Relaxed structures from a DFT study of Na on Zr's site in ZrO2 (Pca21)

They can include metastable forms and reference structures, such as a clean host or a free molecule. Learned potentials proposed many of the starting structures, and made any amorphous part.

A periodic cell (NaO64Zr31, charge +1), relaxed in r2SCAN with forces of up to 0.27 eV/Å left:
96
Lattice="10.5722 0 0 5.2861 -10.1442 0 5.2861 0 -10.1948" pbc="T T T"
Na 10.676 -9.183 -10.084
Zr 18.566 -6.203 -10.105
Zr 15.989 -3.856 -10.13
O 14.611 -9.907 -8.895
O 11.951 -5.179 -8.943
O 14.629 -5.116 -8.89
O 9.322 -4.813 -8.897
O 11.927 -0.171 -8.938
O 19.783 -10.069 -8.815
O 17.32 -5.237 -8.842
O 6.705 -0.313 -8.805
O 16.528 -7.873 -8.455
O 13.164 -7.389 -8.51
O 8.824 -7.322 -8.489
O 11.289 -2.869 -8.381
O 13.967 -2.349 -8.444
O 11.704 -7.707 -8.325
O 5.964 -2.946 -8.282
O 8.645 -2.147 -8.337
Zr 18.36 -8.994 -7.703
Zr 5.073 -1.185 -7.66
Zr 10.429 -1.201 -7.66
Zr 10.36 -6.131 -7.62
Zr 13.055 -3.911 -7.612
Zr 7.789 -3.801 -7.601
Zr 13.041 -9.23 -7.534
Zr 15.817 -6.205 -7.531
O 11.818 -0.186 -6.404
O 14.459 -10.05 -6.33
O 9.132 -9.939 -6.324
O 11.795 -5.285 -6.327
O 6.512 -5.22 -6.321
O 9.148 -4.899 -6.347
O 14.444 -4.912 -6.344
O 6.462 -0.218 -6.307
O 17.755 -7.875 -5.984
O 15.064 -7.342 -5.964
O 9.87 -7.287 -5.889
O 7.234 -2.875 -5.771
O 12.512 -2.892 -5.829
O 4.55 -2.19 -5.83
O 9.883 -2.236 -5.824
O 12.527 -8.031 -5.719
Zr 16.039 -8.981 -5.153
Zr 10.723 -8.947 -5.051
Zr 8.11 -6.302 -5.076
Zr 13.365 -6.294 -5.061
Zr 5.427 -3.837 -5.078
Zr 13.383 -1.201 -5.092
Zr 10.759 -3.873 -5.031
Zr 8.117 -1.216 -5.018
O 11.991 -0.175 -3.874
O 9.341 -9.977 -3.791
O 14.679 -9.937 -3.828
O 12.023 -5.28 -3.753
O 6.742 -5.225 -3.833
O 9.374 -4.908 -3.796
O 14.646 -4.857 -3.809
O 6.721 -0.192 -3.788
O 6.097 -7.895 -3.502
O 8.678 -7.304 -3.317
O 14.018 -7.277 -3.261
O 6.003 -2.845 -3.285
O 3.349 -2.212 -3.26
O 8.696 -2.191 -3.28
O 11.283 -7.943 -3.227
O 11.314 -2.886 -3.23
Zr 5.234 -6.233 -2.667
Zr 7.724 -9.026 -2.596
Zr 13.091 -8.972 -2.554
Zr 7.776 -3.829 -2.571
Zr 10.399 -6.258 -2.521
Zr 13.059 -3.898 -2.488
Zr 5.121 -1.167 -2.529
Zr 10.435 -1.135 -2.487
O 14.334 -10.067 -1.343
O 6.515 -5.117 -1.325
O 9.138 -4.801 -1.256
O 1.361 -0.275 -1.347
O 6.454 -0.139 -1.262
O 9.135 -9.897 -1.248
O 11.723 -5.275 -1.188
O 3.872 -5.106 -1.238
O 6.887 -7.686 -0.984
O 5.425 -7.368 -0.914
O 7.187 -2.818 -0.758
O 12.571 -7.916 -0.721
O 9.65 -7.285 -0.707
O 4.517 -2.192 -0.743
O 9.904 -2.179 -0.69
O 1.96 -2.961 -0.627
Zr 7.998 -6.093 -0.101
Zr 10.708 -8.943 -0.027
Zr 5.433 -3.836 -0.013
Zr 2.752 -1.144 -0.017
Zr 8.086 -1.149 -0.003

A periodic cell (NaO64Zr31, charge +1, atomic moments summing to 1.7 μB), relaxed in r2SCAN with forces of up to 0.45 eV/Å left:
96
Lattice="10.5722 0 0 5.2861 -10.1442 0 5.2861 0 -10.1948" pbc="T T T"
Zr 16.003 -3.831 -10.172
Na 10.651 -9.209 -10.094
Zr 18.514 -6.205 -10.096
Zr 13.419 -6.115 -10.145
O 14.629 -9.953 -8.936
O 11.952 -5.257 -8.894
O 17.244 -5.245 -8.862
O 14.621 -4.928 -8.903
O 9.289 -4.834 -8.913
O 11.925 -0.194 -8.944
O 19.774 -10.054 -8.833
O 6.731 -0.269 -8.838
O 8.763 -7.309 -8.467
O 16.579 -7.903 -8.423
O 13.812 -7.301 -8.383
O 11.259 -2.902 -8.387
O 13.923 -2.278 -8.4
O 8.641 -2.176 -8.354
O 5.964 -2.901 -8.332
O 11.42 -7.841 -8.241
Zr 18.353 -9.004 -7.695
Zr 5.096 -1.152 -7.673
Zr 10.405 -1.201 -7.668
Zr 13.062 -9.069 -7.632
Zr 15.685 -6.263 -7.586
Zr 10.346 -6.138 -7.607
Zr 13.027 -3.876 -7.608
Zr 7.746 -3.823 -7.623
O 14.46 -9.98 -6.379
O 6.47 -5.253 -6.356
O 9.112 -4.881 -6.351
O 14.398 -4.905 -6.361
O 11.816 -0.198 -6.416
O 9.156 -9.929 -6.339
O 11.756 -5.256 -6.31
O 6.495 -0.183 -6.346
O 7.215 -7.938 -5.895
O 9.86 -7.253 -5.831
O 15.138 -7.26 -5.811
O 7.212 -2.873 -5.798
O 12.488 -2.884 -5.813
O 4.555 -2.186 -5.846
O 9.867 -2.203 -5.823
O 12.549 -8.003 -5.716
Zr 16.034 -8.981 -5.148
Zr 10.744 -8.947 -5.092
Zr 8.086 -6.292 -5.093
Zr 13.339 -6.27 -5.068
Zr 5.427 -3.853 -5.128
Zr 8.099 -1.178 -5.087
Zr 13.387 -1.198 -5.124
Zr 10.722 -3.861 -5.031
O 11.98 -0.194 -3.896
O 9.341 -9.973 -3.818
O 14.65 -9.941 -3.849
O 12.003 -5.269 -3.759
O 6.711 -5.232 -3.844
O 9.347 -4.902 -3.797
O 14.627 -4.836 -3.829
O 6.704 -0.204 -3.811
O 6.058 -7.942 -3.379
O 8.634 -7.285 -3.279
O 5.993 -2.876 -3.286
O 3.336 -2.199 -3.273
O 8.668 -2.198 -3.302
O 11.269 -7.948 -3.241
O 13.997 -7.261 -3.224
O 11.297 -2.891 -3.213
Zr 5.195 -6.207 -2.725
Zr 7.765 -9.061 -2.646
Zr 13.062 -8.976 -2.571
Zr 7.773 -3.838 -2.566
Zr 5.12 -1.19 -2.553
Zr 10.384 -6.259 -2.539
Zr 13.053 -3.894 -2.503
Zr 10.419 -1.125 -2.51
O 1.362 -0.269 -1.369
O 14.34 -10.038 -1.348
O 9.145 -9.899 -1.263
O 6.513 -5.222 -1.286
O 6.46 -0.167 -1.274
O 11.73 -5.268 -1.216
O 3.888 -5.174 -1.248
O 9.14 -4.826 -1.248
O 6.96 -7.817 -0.811
O 5.669 -7.316 -0.829
O 4.529 -2.231 -0.769
O 12.581 -7.936 -0.718
O 9.732 -7.273 -0.711
O 7.197 -2.874 -0.744
O 9.887 -2.157 -0.706
O 1.974 -2.961 -0.648
Zr 10.722 -8.966 -0.022
Zr 5.426 -3.873 -0.004
Zr 8.079 -1.155 -0.004
Zr 2.761 -1.144 -0.016

A periodic cell (NaO128Zr63, charge +1), relaxed in r2SCAN:
192
Lattice="0 10.1442 10.1948 0 10.1442 -10.1948 -10.5722 10.1442 0" pbc="T T T"
O -3.877 15.052 -8.901
O -6.493 15.398 -8.927
O -1.343 10.235 -8.84
O -9.141 19.985 -8.824
O -1.732 12.972 -8.489
O -7.202 18.079 -8.368
Zr -0.203 8.944 -7.682
Zr -2.765 11.289 -7.691
Zr -5.455 14.028 -7.652
Zr -8.091 16.39 -7.667
O -4.069 15.035 -6.372
O -6.723 15.373 -6.375
O -1.421 10.341 -6.334
O -9.392 20.067 -6.326
O -6.705 20.39 -6.315
O -3.349 12.346 -5.855
O -5.993 13.006 -5.855
O -0.706 13.028 -5.901
O -0.74 7.941 -5.846
O -8.629 17.389 -5.821
O -3.362 17.417 -5.834
O -5.998 18.06 -5.818
O -8.63 22.42 -5.767
Zr -2.481 8.962 -5.097
Zr -5.115 11.323 -5.125
Zr -7.773 13.994 -5.123
Zr -2.493 14.025 -5.105
Zr -10.418 16.413 -5.15
Zr -5.13 16.381 -5.099
Zr -10.428 21.493 -5.082
Zr -7.777 19.057 -5.046
O -9.129 15.055 -3.868
O -1.206 5.302 -3.826
O -3.873 9.967 -3.831
O -6.525 10.331 -3.847
O -1.226 10.327 -3.807
O -3.866 15.017 -3.813
O -6.507 15.397 -3.824
O -1.218 15.389 -3.835
O -9.148 20.111 -3.811
O -3.847 20.1 -3.83
O -6.485 20.485 -3.809
O -9.142 25.175 -3.828
O -1.945 7.948 -3.271
O -4.59 12.341 -3.292
O -7.216 13.016 -3.297
O -1.934 13.002 -3.317
O -9.848 17.445 -3.33
O -4.588 17.409 -3.281
O -7.204 18.136 -3.253
O -1.925 18.065 -3.326
O -9.875 22.491 -3.267
O -7.2 23.166 -3.304
Zr -0.051 3.903 -2.689
Zr -5.465 8.972 -2.567
Zr -0.171 8.971 -2.568
Zr -8.145 11.26 -2.627
Zr -2.823 11.331 -2.558
Zr -5.478 14.02 -2.558
Zr -0.173 14.044 -2.555
Zr -8.095 16.449 -2.603
Zr -2.818 16.411 -2.56
Zr -8.091 21.481 -2.568
Zr -2.779 6.239 -2.523
Zr -5.42 19.123 -2.542
O -9.342 15.181 -1.355
O -1.515 20.354 -1.37
O -1.415 5.04 -1.256
O -4.084 9.952 -1.282
O -1.453 10.335 -1.279
O -6.71 10.392 -1.277
O -1.454 15.397 -1.282
O -6.707 15.489 -1.291
O -9.376 20.117 -1.288
O -4.098 20.159 -1.281
O -6.725 20.489 -1.281
O -9.372 25.167 -1.281
O -4.113 15.01 -1.248
O -8.99 12.612 -0.986
O -10.441 12.948 -0.912
O -0.758 7.937 -0.77
O -3.447 12.362 -0.754
O -0.756 13.013 -0.752
O -8.66 17.462 -0.755
O -3.218 22.506 -0.754
O -5.963 23.17 -0.757
O -3.339 7.239 -0.706
O -6.005 7.985 -0.744
O -6.227 13.005 -0.707
O -3.382 17.407 -0.744
O -5.985 18.12 -0.713
O -0.701 18.077 -0.729
O -8.64 22.488 -0.741
O -8.618 27.51 -0.695
Zr -7.859 14.21 -0.125
Zr -5.164 6.288 -0.023
Zr -7.816 8.986 -0.034
Zr -2.516 8.985 -0.019
Zr -5.175 11.337 -0.031
Zr -2.501 14.036 -0.016
Zr -10.431 16.446 -0.025
Zr -5.12 16.418 0.004
Zr -7.769 19.124 -0.03
Zr -2.474 19.126 -0.017
Zr -10.425 21.479 -0.03
Zr -5.117 21.484 -0.01
Zr -7.763 24.179 -0.023
Zr -10.415 26.537 0.004
Zr -2.585 3.932 0.081
Na -10.452 11.11 0.079
O -1.241 10.342 1.244
O -9.195 15.127 1.227
O -9.153 20.102 1.242
O -1.272 5.329 1.273
O -3.904 9.991 1.26
O -6.538 10.346 1.302
O -3.842 15.045 1.299
O -6.537 15.239 1.277
O -1.21 15.36 1.266
O -3.906 20.084 1.263
O -6.496 20.483 1.258
O -9.13 25.143 1.266
O -7.965 12.924 1.677
O -4.469 22.543 1.748
O -4.579 7.273 1.805
O -1.962 7.993 1.81
O -4.734 12.377 1.792
O -9.418 12.603 1.834
O -1.984 13.009 1.803
O -9.88 17.434 1.804
O -4.608 17.369 1.844
O -1.929 18.017 1.775
O -7.212 18.073 1.794
O -9.877 22.47 1.792
O -7.179 23.146 1.777
O -9.88 27.497 1.85
Zr -0.176 8.982 2.508
Zr -2.844 11.331 2.53
Zr -0.163 14.017 2.53
Zr -5.439 19.109 2.521
Zr -8.089 21.466 2.496
Zr -0.21 4.021 2.553
Zr -2.823 6.315 2.554
Zr -5.458 8.933 2.551
Zr -8.096 11.067 2.647
Zr -5.349 14.113 2.624
Zr -8.1 16.421 2.553
Zr -2.783 16.405 2.556
O -1.425 5.273 3.814
O -4.088 9.973 3.822
O -1.452 10.34 3.781
O -9.349 15.036 3.818
O -6.703 15.405 3.817
O -1.436 15.385 3.826
O -9.346 20.086 3.771
O -4.053 20.105 3.802
O -6.703 20.471 3.795
O -9.372 25.162 3.806
O -4.064 15.042 3.872
O -6.065 12.965 4.244
O -0.708 7.957 4.336
O -3.392 12.378 4.324
O -0.73 13.019 4.342
O -8.633 22.479 4.273
O -8.636 17.404 4.356
O -3.359 17.416 4.375
O -5.99 18.106 4.362
Zr -10.408 21.454 5.015
Zr -2.468 8.961 5.085
Zr -5.122 11.328 5.101
Zr -7.783 14.013 5.084
Zr -2.461 14.022 5.12
Zr -10.412 16.431 5.122
Zr -5.125 16.441 5.13
Zr -7.761 19.106 5.056
O -1.199 10.333 6.325
O -9.158 20.1 6.293
O -3.833 15.043 6.4
O -6.495 15.391 6.361
O -9.791 22.502 6.718
O -4.542 12.367 6.869
O -1.85 13.017 6.916
O -9.861 17.409 6.921
O -4.564 17.409 6.947
O -7.211 18.089 6.889
Zr -2.758 11.313 7.618
Zr -5.436 14.04 7.627
Zr -8.102 16.406 7.642
Zr -0.158 8.994 7.674
O -9.216 20.008 8.817
O -4.098 15.048 8.942
O -6.717 15.405 8.91

A periodic cell (NaO64Zr31, charge +1), relaxed in HSE06 with forces of up to 0.12 eV/Å left:
96
Lattice="10.5722 0 0 5.2861 -10.1442 0 5.2861 0 -10.1948" pbc="T T T"
Zr 10.722 -3.829 -10.187
Zr 13.364 -1.157 -10.181
Na 10.671 -9.171 -10.068
Zr 18.557 -6.203 -10.091
Zr 15.99 -3.854 -10.121
O 14.614 -9.914 -8.887
O 11.966 -5.162 -8.937
O 14.646 -5.133 -8.892
O 9.335 -4.828 -8.894
O 11.931 -0.154 -8.936
O 19.778 -10.088 -8.799
O 17.33 -5.223 -8.835
O 6.716 -0.316 -8.793
O 16.529 -7.854 -8.474
O 13.126 -7.399 -8.513
O 8.818 -7.33 -8.495
O 13.975 -2.365 -8.452
O 11.299 -2.845 -8.397
O 8.663 -2.171 -8.361
O 11.714 -7.7 -8.33
O 5.977 -2.93 -8.301
Zr 18.354 -8.995 -7.689
Zr 10.422 -1.201 -7.651
Zr 10.35 -6.135 -7.606
Zr 13.052 -3.904 -7.6
Zr 7.79 -3.796 -7.593
Zr 5.072 -1.194 -7.647
Zr 13.036 -9.227 -7.523
Zr 15.826 -6.203 -7.519
O 11.795 -0.167 -6.401
O 14.44 -10.065 -6.322
O 9.114 -9.952 -6.312
O 11.778 -5.268 -6.323
O 6.497 -5.202 -6.31
O 9.129 -4.92 -6.347
O 14.429 -4.925 -6.344
O 6.441 -0.195 -6.306
O 17.748 -7.858 -6
O 15.056 -7.357 -5.983
O 9.859 -7.299 -5.897
O 7.219 -2.852 -5.793
O 12.501 -2.876 -5.84
O 9.871 -2.255 -5.839
O 4.539 -2.207 -5.841
O 12.513 -8.012 -5.726
Zr 16.038 -8.973 -5.141
Zr 8.109 -6.312 -5.064
Zr 13.371 -6.299 -5.053
Zr 5.428 -3.833 -5.067
Zr 13.384 -1.205 -5.081
Zr 10.725 -8.94 -5.039
Zr 10.76 -3.869 -5.021
Zr 8.117 -1.22 -5.007
O 12.009 -0.159 -3.873
O 9.356 -9.991 -3.78
O 14.699 -9.957 -3.821
O 12.043 -5.266 -3.751
O 6.757 -5.214 -3.818
O 9.394 -4.925 -3.796
O 14.664 -4.869 -3.809
O 6.737 -0.177 -3.785
O 6.116 -7.878 -3.525
O 8.696 -7.324 -3.335
O 14.037 -7.296 -3.28
O 6.019 -2.826 -3.303
O 3.363 -2.228 -3.274
O 8.708 -2.213 -3.298
O 11.296 -7.925 -3.24
O 11.325 -2.874 -3.243
Zr 5.245 -6.23 -2.669
Zr 7.732 -9.029 -2.596
Zr 7.774 -3.826 -2.555
Zr 13.087 -8.97 -2.547
Zr 10.397 -6.264 -2.514
Zr 13.061 -3.896 -2.481
Zr 5.123 -1.169 -2.514
Zr 10.434 -1.146 -2.475
O 1.36 -0.278 -1.35
O 14.31 -10.096 -1.345
O 6.505 -5.103 -1.311
O 9.126 -4.81 -1.255
O 6.437 -0.119 -1.26
O 9.123 -9.91 -1.239
O 11.709 -5.262 -1.186
O 3.854 -5.123 -1.24
O 6.898 -7.666 -1.013
O 5.474 -7.385 -0.948
O 7.175 -2.799 -0.774
O 4.51 -2.209 -0.759
O 12.573 -7.9 -0.738
O 9.652 -7.29 -0.718
O 9.89 -2.194 -0.702
O 1.945 -2.949 -0.645
Zr 8.001 -6.087 -0.094
Zr 10.702 -8.939 -0.018
Zr 2.753 -1.152 -0.012

A periodic cell (NaO64Zr31, charge +1, net moment 2 μB), relaxed in HSE06:
96
Lattice="10.5722 0 0 5.2861 -10.1442 0 5.2861 0 -10.1948" pbc="T T T"
Zr 16.005 -3.826 -10.167
Zr 13.359 -1.164 -10.181
Na 10.617 -9.232 -10.101
Zr 18.499 -6.204 -10.08
Zr 13.446 -6.107 -10.117
O 14.64 -9.958 -8.928
O 11.961 -5.247 -8.891
O 17.25 -5.224 -8.858
O 14.637 -4.934 -8.898
O 9.295 -4.836 -8.911
O 11.932 -0.176 -8.944
O 19.772 -10.068 -8.813
O 6.746 -0.246 -8.829
O 8.763 -7.309 -8.478
O 16.597 -7.882 -8.441
O 13.837 -7.308 -8.396
O 5.98 -2.873 -8.355
O 11.271 -2.879 -8.409
O 13.929 -2.298 -8.411
O 8.647 -2.183 -8.364
O 11.422 -7.823 -8.243
Zr 18.349 -9 -7.686
Zr 5.096 -1.155 -7.659
Zr 10.401 -1.203 -7.661
Zr 13.076 -9.062 -7.617
Zr 15.681 -6.271 -7.576
Zr 10.328 -6.125 -7.591
Zr 13.023 -3.868 -7.594
Zr 7.739 -3.812 -7.617
O 14.445 -9.994 -6.369
O 6.445 -5.231 -6.353
O 14.375 -4.924 -6.356
O 11.798 -0.178 -6.418
O 9.142 -9.943 -6.326
O 11.731 -5.236 -6.303
O 9.085 -4.899 -6.347
O 6.476 -0.16 -6.342
O 7.201 -7.922 -5.906
O 9.844 -7.272 -5.854
O 4.543 -2.205 -5.863
O 15.127 -7.281 -5.828
O 12.474 -2.864 -5.829
O 7.196 -2.849 -5.819
O 9.856 -2.22 -5.838
O 12.532 -7.982 -5.737
Zr 16.034 -8.978 -5.132
Zr 10.742 -8.941 -5.081
Zr 8.088 -6.305 -5.081
Zr 13.342 -6.276 -5.057
Zr 5.43 -3.848 -5.118
Zr 8.103 -1.185 -5.073
Zr 13.389 -1.203 -5.118
Zr 10.723 -3.853 -5.015
O 11.997 -0.182 -3.905
O 9.354 -9.99 -3.808
O 14.666 -9.961 -3.842
O 12.025 -5.253 -3.756
O 6.722 -5.228 -3.841
O 9.363 -4.922 -3.794
O 14.647 -4.854 -3.827
O 6.717 -0.191 -3.808
O 6.072 -7.931 -3.379
O 11.285 -7.931 -3.26
O 8.651 -7.309 -3.295
O 6.004 -2.864 -3.298
O 3.349 -2.219 -3.29
O 8.678 -2.225 -3.322
O 14.016 -7.281 -3.236
O 11.307 -2.881 -3.226
Zr 7.774 -9.078 -2.654
Zr 5.203 -6.203 -2.721
Zr 13.059 -8.976 -2.562
Zr 7.769 -3.845 -2.552
Zr 10.387 -6.266 -2.53
Zr 13.053 -3.89 -2.494
Zr 5.118 -1.201 -2.539
Zr 10.412 -1.138 -2.501
O 14.31 -10.068 -1.353
O 1.358 -0.273 -1.38
O 9.131 -9.914 -1.255
O 6.51 -5.204 -1.294
O 6.438 -0.149 -1.271
O 11.723 -5.254 -1.215
O 3.879 -5.195 -1.246
O 9.138 -4.833 -1.244
O 6.959 -7.803 -0.819
O 5.731 -7.328 -0.817
O 7.185 -2.852 -0.759
O 4.516 -2.253 -0.782
O 12.575 -7.92 -0.735
O 9.732 -7.278 -0.726
O 1.963 -2.946 -0.665
O 9.877 -2.17 -0.717
Zr 10.72 -8.962 -0.01
Zr 5.437 -3.874 -0.001
Zr 2.754 -1.144 -0.005

A periodic cell (NaO64Zr31, charge +1), relaxed in DD-RSH-CAM with forces of up to 0.10 eV/Å left:
96
Lattice="10.5722 0 0 5.2861 -10.1442 0 5.2861 0 -10.1948" pbc="T T T"
Zr 10.722 -3.822 -10.161
Zr 13.366 -1.161 -10.163
Na 10.674 -9.17 -10.055
Zr 18.539 -6.202 -10.075
Zr 15.985 -3.851 -10.108
O 14.626 -9.917 -8.872
O 14.669 -5.16 -8.891
O 11.988 -5.141 -8.923
O 9.353 -4.844 -8.887
O 11.944 -0.137 -8.932
O 19.788 -10.104 -8.788
O 17.342 -5.201 -8.817
O 6.728 -0.308 -8.782
O 16.539 -7.829 -8.498
O 13.103 -7.417 -8.531
O 8.815 -7.337 -8.508
O 13.991 -2.392 -8.475
O 11.316 -2.816 -8.417
O 8.678 -2.19 -8.391
O 11.701 -7.696 -8.343
O 5.989 -2.912 -8.321
Zr 18.36 -8.994 -7.68
Zr 10.346 -6.142 -7.587
Zr 13.053 -3.896 -7.581
Zr 7.792 -3.784 -7.581
Zr 5.077 -1.198 -7.639
Zr 10.413 -1.2 -7.638
Zr 13.026 -9.218 -7.508
Zr 15.837 -6.204 -7.504
O 11.765 -0.143 -6.4
O 14.409 -10.085 -6.312
O 9.085 -9.968 -6.299
O 6.475 -5.179 -6.292
O 11.748 -5.244 -6.314
O 9.098 -4.943 -6.345
O 14.406 -4.944 -6.341
O 6.411 -0.168 -6.303
O 17.731 -7.833 -6.027
O 15.043 -7.378 -6.005
O 9.841 -7.315 -5.912
O 12.484 -2.853 -5.856
O 9.854 -2.281 -5.866
O 4.525 -2.226 -5.864
O 7.203 -2.825 -5.818
O 12.498 -7.992 -5.743
Zr 16.03 -8.968 -5.128
Zr 8.1 -6.322 -5.051
Zr 5.427 -3.819 -5.055
Zr 13.386 -1.212 -5.065
Zr 10.721 -8.93 -5.029
Zr 13.368 -6.304 -5.044
Zr 10.755 -3.862 -5.004
Zr 8.115 -1.228 -4.992
O 12.037 -0.136 -3.875
O 9.383 -10.009 -3.768
O 14.722 -9.977 -3.812
O 6.777 -5.201 -3.799
O 9.416 -4.946 -3.791
O 14.691 -4.887 -3.808
O 6.761 -0.159 -3.783
O 12.069 -5.249 -3.745
O 6.143 -7.852 -3.551
O 8.72 -7.351 -3.358
O 11.316 -7.906 -3.258
O 14.062 -7.317 -3.303
O 11.342 -2.853 -3.261
O 6.04 -2.805 -3.324
O 3.381 -2.252 -3.293
O 8.729 -2.24 -3.32
Zr 5.26 -6.231 -2.661
Zr 7.749 -9.034 -2.587
Zr 13.088 -8.964 -2.536
Zr 10.403 -6.269 -2.504
Zr 13.065 -3.896 -2.469
Zr 7.772 -3.817 -2.535
Zr 5.13 -1.177 -2.501
Zr 10.437 -1.153 -2.458
O 14.291 -10.112 -1.341
O 6.488 -5.092 -1.29
O 1.349 -0.269 -1.348
O 6.419 -0.101 -1.259
O 9.116 -9.93 -1.229
O 11.689 -5.248 -1.176
O 3.831 -5.148 -1.238
O 9.103 -4.825 -1.25
O 6.923 -7.654 -1.046
O 5.506 -7.418 -0.973
O 12.57 -7.881 -0.759
O 7.158 -2.774 -0.795
O 4.493 -2.233 -0.78
O 9.647 -7.302 -0.738
O 1.932 -2.933 -0.664
O 9.875 -2.214 -0.722
Zr 7.994 -6.088 -0.078
Zr 10.695 -8.937 -0.004
Zr 2.744 -1.151 -0.001

A periodic cell (NaO64Zr31, charge +1, net moment 2 μB), relaxed in DD-RSH-CAM with forces of up to 0.42 eV/Å left:
96
Lattice="10.5722 0 0 5.2861 -10.1442 0 5.2861 0 -10.1948" pbc="T T T"
Zr 16 -8.958 -10.19
Zr 10.724 -3.869 -10.182
Zr 16.001 -3.822 -10.156
Zr 13.36 -1.169 -10.164
Zr 8.037 -1.15 -10.188
Na 10.637 -9.25 -10.085
Zr 18.488 -6.206 -10.066
Zr 13.456 -6.114 -10.097
O 14.659 -9.973 -8.916
O 11.977 -5.244 -8.879
O 17.262 -5.202 -8.85
O 14.657 -4.952 -8.895
O 9.31 -4.847 -8.908
O 11.951 -0.159 -8.939
O 19.787 -10.082 -8.798
O 6.769 -0.235 -8.817
O 16.612 -7.862 -8.465
O 8.754 -7.312 -8.485
O 13.859 -7.326 -8.415
O 5.993 -2.851 -8.375
O 11.286 -2.861 -8.428
O 13.941 -2.321 -8.434
O 8.661 -2.203 -8.387
O 11.401 -7.822 -8.261
Zr 18.353 -8.995 -7.677
Zr 13.085 -9.051 -7.605
Zr 15.681 -6.28 -7.567
Zr 10.314 -6.121 -7.573
Zr 13.022 -3.864 -7.582
Zr 7.737 -3.804 -7.609
Zr 5.101 -1.159 -7.644
Zr 10.401 -1.207 -7.649
O 14.422 -10.012 -6.36
O 14.345 -4.945 -6.354
O 11.773 -0.157 -6.415
O 9.12 -9.957 -6.311
O 6.414 -5.209 -6.345
O 11.7 -5.211 -6.295
O 9.053 -4.92 -6.346
O 6.453 -0.135 -6.337
O 17.757 -7.9 -5.926
O 9.829 -7.288 -5.871
O 4.528 -2.223 -5.883
O 9.839 -2.24 -5.859
O 12.516 -7.959 -5.764
O 15.113 -7.303 -5.847
O 7.179 -2.824 -5.842
O 12.46 -2.841 -5.85
Zr 16.033 -8.972 -5.117
Zr 10.74 -8.933 -5.07
Zr 8.083 -6.315 -5.068
Zr 5.43 -3.839 -5.107
Zr 8.101 -1.19 -5.057
Zr 13.389 -1.208 -5.104
Zr 13.341 -6.281 -5.045
Zr 10.721 -3.843 -5
O 12.024 -0.158 -3.905
O 9.374 -10.002 -3.791
O 14.689 -9.98 -3.834
O 6.74 -5.217 -3.827
O 9.383 -4.938 -3.79
O 14.67 -4.867 -3.827
O 6.738 -0.171 -3.804
O 12.047 -5.235 -3.75
O 6.092 -7.909 -3.395
O 11.306 -7.907 -3.284
O 8.673 -7.33 -3.319
O 14.034 -7.297 -3.254
O 6.021 -2.844 -3.318
O 3.364 -2.236 -3.309
O 8.691 -2.249 -3.343
O 11.323 -2.861 -3.244
Zr 5.212 -6.193 -2.716
Zr 7.789 -9.079 -2.647
Zr 13.06 -8.97 -2.549
Zr 10.393 -6.269 -2.521
Zr 13.057 -3.885 -2.483
Zr 7.769 -3.842 -2.533
Zr 5.125 -1.207 -2.524
Zr 10.415 -1.145 -2.485
O 1.35 -0.273 -1.382
O 14.296 -10.083 -1.346
O 6.485 -5.189 -1.283
O 6.421 -0.13 -1.267
O 9.118 -9.934 -1.243
O 3.852 -5.212 -1.248
O 11.705 -5.239 -1.207
O 9.121 -4.846 -1.238
O 12.565 -7.902 -0.756
O 6.962 -7.792 -0.822
O 5.723 -7.372 -0.841
O 7.171 -2.83 -0.778
O 4.505 -2.276 -0.803
O 9.726 -7.294 -0.749
O 1.947 -2.932 -0.682
O 9.861 -2.188 -0.737
